Computed values

r2SCAN meta-GGA predicts that SrSm2S2F4 [#115] (remark: 4f levels left out) has a theoretical Eg^dir of 2.47 eV.

r2SCAN meta-GGA predicts that KCu2NbS4 [#40] has a theoretical Eg^dir of 1.98 eV.

r2SCAN meta-GGA gives Cs3LuAs2 [Ibam] a theoretical Eg^dir of 0.91 eV.

r2SCAN meta-GGA gives Ba2LuCu3O6 [P4/mmm] a theoretical Eg^dir of 0.64 eV.

HSE06 hybrid DFT gives YCuSe2 [#14] a theoretical Eg^dir of 1.78 eV.

HSE06 hybrid DFT predicts that HgIn2Se4 [I-42m] has a theoretical Eg^dir of 1.37 eV. When HgIn2Se4 (I-4) is measured, the band gap is 1.58 eV (experimental column of Table 2).

HSE06 hybrid DFT predicts that Hg3PCl3 [P-3m1] has a theoretical Eg^dir of 2.60 eV.

HSE06 hybrid DFT gives LiAg2PO4 [I-4] a theoretical Eg^dir of 3.43 eV.

HSE06 hybrid DFT gives low-pressure Mg3BN3 a theoretical Eg^dir of 2.53 eV.

r2SCAN meta-GGA predicts that Cs10Cd2O7 [P-1] has a theoretical Eg^dir of 1.70 eV.

HSE06 hybrid DFT gives rhombohedral BiI3 [#148] a theoretical Eg^dir of 3.09 eV. Experimentally, it has a smallest direct gap of 1.96 eV (single crystal, spectroscopic ellipsometry).

HSE06+D3 gives sulvanite Cu3NbS4 a theoretical Eg^dir of 3.15 eV, a mass per unit volume of 4.31 g/cm3 and a decomposition energy (negative if stable) of 8 meV/atom.